* Cd1 S4 Zn3 [P3m1, #156], (0001) in-plane biaxial strain of +2%, no out-of-plane cell relaxation: DFT-PBEsol hole mass (harmonic mean over directions) 0.443 m_e, energy relative to the unstrained cell 7.626 meV/atom, mean in-plane stress, positive in tension 3.054 GPa
* SnMgSeTe [R3m]: DFT (LDA) (remark: doubtful: the gap is so narrow that the bands may be inverted) hole mass (harmonic mean over directions) 0.174 m_e
* FeCoB2 [Amm2]: revPBE density of states within about 0.2 eV of the Fermi level 0.615 states/eV per atom, mean Fermi velocity 2.074 10⁵ m/s, spin polarisation near the Fermi level -31.56 %, largest spin moment on one atom 1.175 μB
* B2 RbBr: PET-MAD-S 1.6 (machine-learned potential) volume 35.5 Å³/atom [lab value: RbBr (Fm-3m): volume = 40.65 Å³/atom (diffraction)]
* O1 Pb1, two-dimensional crystal, uniaxial strain εyy = +2.4%, y in-plane and ⊥ shortest lattice vector: DFT-r2SCAN transverse strain in the plane -0.589 %
* Heusler Ni2CuSn: DFT-PBEsol volume 13.0 Å³/atom [lab value: volume = 13.05 Å³/atom (diffraction)]
* Cu6 Pt1 [R-3m, #166], -3% biaxial strain parallel to (0001): DFT-r2SCAN density of states within about 0.2 eV of the Fermi level 0.302 states/eV per atom, mean in-plane stress, positive in tension -12.41 GPa
* S3 Se1 Sn2 [Cm, #8]: PBE+D3(BJ) lattice constant a 24.40 Å, lattice constant b 3.711 Å, lattice constant c 6.421 Å, density 4.886 g/cm³, mean distance to the nearest neighbour 2.610 Å
* Fe2 Mn1 [C2/m, #12], +0.75% biaxial strain parallel to (001): MEAM (force field) volume 12.1 Å³/atom
* Li2 O6 W1 Zr1 [R3, #146]: LDA+U calculated smallest direct gap 3.163 eV
* C5 Si4 Sn1 [I-4m2, #119], +3.6% shear, axes [100] and [001]: DFT-HSE06 calculated smallest direct gap 2.072 eV
* C1 N1 Zr2 [R-3m, #166], -0.75% biaxial strain parallel to (0001): DFT-r2SCAN density of states within about 0.2 eV of the Fermi level 0.237 states/eV per atom, mean Fermi velocity 8.636 10⁵ m/s
* ZrTiI8 [C2], -1.5% biaxial strain in the (100) plane: DFT-r2SCAN calculated band gap 1.36 eV
* Be2 C1 Ca1 S1 [P3m1, #156], +3.6% biaxial strain parallel to (0001): DFT-PBE calculated smallest direct gap 2.444 eV
* Ga3 In5 Te8 [C2, #5], +0.8% biaxial strain parallel to (100): DFT-PBEsol calculated smallest direct gap 0.403 eV
* cubic BaTiO3 [Pm-3m], +1.5% biaxial strain in the (001) plane: optB86b-vdW calculated band gap 1.66 eV [lab value: unstrained BaTiO3 (Pm-3m): band gap = 3.41 eV (thermal gap from high-temperature equilibrium conductivity (above 600 C), conductivity minimum vs PO2)]